{"formula": "Sn2SSe", "sg": "No. 123", "case": "on the lattice of Cd2SSe", "xc": "PW91", "c44 [GPa]": 13.02}
{"formula": "manganese titanate-I", "case": "+3.38% shear strain between [1-100] and [11-20]", "xc": "DFT (LDA)", "calculated direct band gap [eV]": 1.386}
{"formula": "copper cobalt sulfide (CuCo2S4)", "sg": "No. 227", "case": "+1.6% biaxial strain in the (001) plane", "xc": "DFT-PBEsol", "density of states within about 0.4 eV of the Fermi energy [states/eV per atom]": 0.521}
{"formula": "VYO3", "sg": "No. 194", "lab value": "VYO3 (Pnma): optical gap 1.6 eV (at a low temperature, by spectroscopic ellipsometry, on a single crystal)", "xc": "DFT-PBE", "calculated band gap [eV]": 0.0}
{"formula": "WZrO5", "sg": "No. 25", "xc": "DFT-PBE", "electron effective mass [m_e]": 0.67}
{"formula": "hcp Au", "sg": "P63/mmc", "xc": "PBE+D3", "lowest optical phonon frequency at Γ (imaginary shown as negative) [cm-1]": 33.56}
{"formula": "Pb2CdSeTe2", "sg": "I4mm", "case": "+2% biaxial strain in the (001) plane", "xc": "DFT (r2SCAN)", "remark": "doubtful", "density of states within about 0.2 eV of the Fermi energy [states/eV per atom]": 0.031}
{"formula": "VTiW2O8", "sg": "No. 47", "xc": "DFT (LDA)", "remark": "doubtful: the cells may be in different spin or electronic states, so their differences needn't come from the stated change", "density of states within about 0.4 eV of the Fermi energy [states/eV per atom]": 0.598}
{"formula": "MoSnLi2O6", "sg": "No. 146", "xc": "MACE-MPA-0 (machine-learned potential)", "V/N [Å³/atom]": 11}
{"formula": "Li9Ge4", "sg": "No. 194", "case": "+2.4% uniaxial strain along [0001], other dimensions held", "xc": "PET-MAD-S 1.6 (machine-learned potential)", "strain energy [meV atom⁻¹]": 2.830, "applied uniaxial stress (σ > 0 for tension) [GPa]": 2.329}
{"formula": "PbSrHfSnO6", "sg": "Pmmm", "case": "at 3 GPa", "xc": "HSE06@PBE", "calculated direct band gap [eV]": 4.677}
{"formula": "InTi2C MAX phase", "case": "-0.75% biaxial strain in the (11-20) plane", "xc": "PET-OMAD-S (machine-learned potential)", "strain energy [meV atom⁻¹]": 1.502, "mean in-plane stress σ∥ (positive = tensile) [GPa]": -2.208}
{"formula": "TiRuS4", "sg": "No. 65", "case": "at 7.5 GPa", "xc": "PET-OMat-S (machine-learned potential)", "V/N [Å³/atom]": 18}
{"formula": "TiZrPbSrO6", "sg": "No. 216", "case": "+3.6% biaxial strain in the (001) plane", "xc": "DFT-PBE", "remark": "doubtful", "harmonic mean of the directional hole effective masses [m_e]": 1.603}
{"formula": "ZrHfMo4N6", "sg": "P-3m1", "xc": "DFT (LDA)", "calculated band gap [eV]": 0.0}
{"formula": "TiZrS4", "sg": "No. 115", "xc": "DFT-PBEsol", "lattice parameter a [Å]": 4.269, "c [Å]": 6.179, "mass per unit volume [g/cm3]": 3.942, "mean nearest-neighbour distance [Å]": 2.472, "shortest Ti–neighbor distance in the first coordination shell [Å]": 2.439, "first-shell Ti bond distance (max.) [Å]": 2.439}
{"formula": "HfTiN2", "sg": "P-6m2", "xc": "PET-OMAD-S (machine-learned potential)", "c44 [GPa]": 120.8, "Poisson's ratio (Voigt–Reuss–Hill average)": 0.245, "longitudinal wave speed cL in a polycrystal [km/s]": 6.583, "transverse sound velocity vt of the polycrystalline aggregate [km/s]": 3.828, "θD^el [K]": 580.4}
{"formula": "Ni2CoFe", "sg": "No. 166", "case": "-1.5% biaxial strain in the (0001) plane", "xc": "EAM (force field)", "strain energy [meV atom⁻¹]": 5.891, "mean in-plane stress σ∥ (positive = tensile) [GPa]": -5.901}
{"formula": "NbTa4C5", "sg": "No. 187", "xc": "DFT (r2SCAN)", "bulk modulus K [GPa]": 300}
{"formula": "In2AlP2Sb", "sg": "P3m1", "case": "on the lattice of In2AlAs2Sb", "xc": "PBEsol+D3(BJ)", "remark": "doubtful", "density of states within about 0.2 eV of the Fermi energy [states/eV per atom]": 0.052}
{"formula": "LaPb2TaO6", "sg": "R3", "xc": "HSEsol", "calculated direct band gap [eV]": 3.355}
{"formula": "Ni2Pd2GeSi3", "sg": "No. 6", "xc": "SevenNet-0 (machine-learned potential)", "remark": "doubtful: it relaxed to a cell whose proportions differ from the given one's by over 8%", "V/N [Å³/atom]": 14}
{"formula": "hexagonal gallium nitride", "case": "+3% biaxial strain in the (0001) plane", "lab value": "unstrained GaN (P63mc): hole mass 0.6 m_e (density-of-states)", "xc": "GLLB-SC", "harmonic mean of the directional hole effective masses [m_e]": 0.368}
{"formula": "CdMg3Te4", "sg": "No. 215", "lab value": "CdMg3Te4 (alloy, F-43m): band gap 2.8 eV (film)", "xc": "PBE+D3(BJ)", "calculated band gap [eV]": 1.8}